Simulation summary

DFT-PBEsol predicts that α-PbO2-type SnO2 (space group Pbcn) has an electron effective mass of 0.17 electron masses. When SnO2 (P42/mnm) is measured, the electron mass is 0.3 m_e (density-of-states).
DFT-PBEsol gives Ag3Cu3Sn2 (space group Pmm2) (at 5 GPa) a volume of 15.5 Å³ per atom.
DFT-PBEsol gives silicon-III an energy relative to the diamond structure of 119.5 meV/atom.
DFT-PBE predicts that Mn2Na7Sb5 (space group P21/m) has a largest spin moment on one atom of 3.510 μB.
SevenNet-l3i5 (machine-learned potential) predicts that anatase (titanium dioxide) (under biaxial strain of -3% in the (100) plane, other dimensions fixed) (remark: without LO-TO splitting) has a highest zone-center phonon of 654 cm⁻¹. Experiment gives unstrained TiO2 (anatase, I41/amd) a highest zone-centre phonon of 639 cm⁻¹ (powder, Raman).
DFT (LDA) predicts that InSc4N5 (space group Immm) (+1.2% strain applied along the [001] axis) has a hole mass (harmonic mean over directions) of 0.459 m_e, an energy relative to the unstrained cell of 1.641 meV/atom and a uniaxial stress, positive in tension of 4.262 GPa.
DFT-PBE predicts that δ-molybdenum mononitride (space group P63mc) (+1% strain applied along the [0001] axis) has a mean transverse strain of -0.294 %.
DFT (LDA) gives V4HfC3 (space group P63/mmc) (at a pressure of 7.5 GPa) a calculated band gap of 0.00 eV.
GW (G₀W₀@PBEsol) gives ZrSrO2Se (space group P4/mmm) a calculated smallest direct gap of 3.412 eV.
DFT-PBEsol predicts that Ni4SiGe3 (space group Pm) (at 1.5 GPa) has a longest distance from Ni to its first shell of neighbours of 2.791 Å and a change in volume of -0.910 %.
revPBE+D3(BJ) gives wurtzite cadmium telluride an elastic constant C33 of 71.47 GPa, an elastic constant C44 of 9.24 GPa, a Poisson's ratio (Hill average) of 0.397, a longitudinal speed of sound in a polycrystal of 3.159 km/s, a transverse speed of sound in a polycrystal of 1.308 km/s and an elastic Debye temperature of 135.5 K. In the lab, CdTe (cubic, F-43m) shows a Debye temperature of 160 K. In the lab, CdTe (zincblende, F-43m) shows a Poisson's ratio of 0.41, a longitudinal speed of sound of 3.35 km/s and a transverse speed of sound of 1.7 km/s (300 K).
DFT-PBEsol gives AlB3N2P2 (space group P3m1) a hole mass (harmonic mean over directions) of 0.386 m_e.
DFT-r2SCAN predicts that Sn3CO8 (space group C2) (remark: doubtful: it includes the strain energy of another functional's geometry) has a formation energy of -1.50 eV per atom.
DFT-PBE predicts that a 2D sheet of ReMoS4 has a lattice constant a of 3.143 Å, a lattice constant b of 5.563 Å, a mean distance to the nearest neighbour of 2.397 Å, a height between the outermost atoms of 3.266 Å, a shortest distance from S to its first shell of neighbours of 2.381 Å and a longest distance from S to its first shell of neighbours of 2.465 Å.
PET-OMat-S (machine-learned potential) gives Mn2Fe2PtNi5 (space group P4mm) (-1% uniaxial strain along [001]) a volume of 12.1 Å³ per atom.
DFT-r2SCAN predicts that PtSb2 (space group Pa-3) (on the lattice of AuSb2) has a lowest optical phonon at the zone centre (negative if imaginary) of 71.67 cm⁻¹.